## L12 Fe3Pt (Pm-3m, No. 221), +1.2% equibiaxial strain in (110)
TM results
V/N: 13 A^3/atom
expt.: unstrained Fe3Pt (Pm-3m): volume = 12.97 Å³/atom (diffraction)

## AlGaP2 (P-4m2, No. 115)
GFN1-xTB (tight binding) results
V/N: 22 A^3/atom

## Hg3MgTe5Zn (R3m, No. 160), +2.4% axial strain in the [11-20] direction
HISS results
V/N: 33 A^3/atom

## GaSc2Zr (P4/mmm, No. 123)
SG4 results
V/N: 21 A^3/atom